We ran DFT (r2SCAN) on β-copper mercury iodide (I-42m, No. 121) and found that its a-axis lattice constant is 6.087 angstrom, its cell length c is 12.62 angstrom, its ρ is 5.935 g cm⁻³, its avg. NN distance r<sub>NN</sub> is 2.647 angstrom and its shortest interatomic distance is 2.613 angstrom. Experimentally, Cu2HgI4 (I-42m) has a = 6.067, c = 12.227 Å (298 K, powder neutron diffraction) and a density of 6.009 g/cm³.